Calculations on spinel cadmium indate with MACE-MPA-0 (machine-learned potential) yield a ΔHf of -1.61 eV atom⁻¹.

Calculations on L12 Fe3Al (Pm-3m) (spins ferromagnetic) with AM05 (remark: doubtful: it includes the strain energy of another functional's geometry) yield a ΔHf of -0.18 eV atom⁻¹. In experiments on Fe3Al (Fm-3m), the formation enthalpy is -78 kJ/mol, or -0.202 eV/atom (assessed experimental data).

With DFT-r2SCAN, we obtain for B2 RhFe (Pm-3m) (remark: doubtful: it includes the strain energy of another functional's geometry) a ΔHf of -0.24 eV atom⁻¹.

Calculations on ordered Al0.5Ga0.5Bi (P3m1) with DFT-PBEsol (remark: doubtful: it includes the strain energy of another functional's geometry) yield a ΔHf of 0.10 eV atom⁻¹.